DFT results

Within DFT-PBEsol, Sr2Mg2HfScPt4 (space group C222) is found to have a mean atomic volume of 22.0 Å3/atom. Within vdW-DF-C09, Sr2V2O7 (space group C2/m) is found to have a mean atomic volume of 16.0 Å3/atom. In experiments on Sr2V2O7 (P41), the volume is 14.50 Å³/atom (diffraction).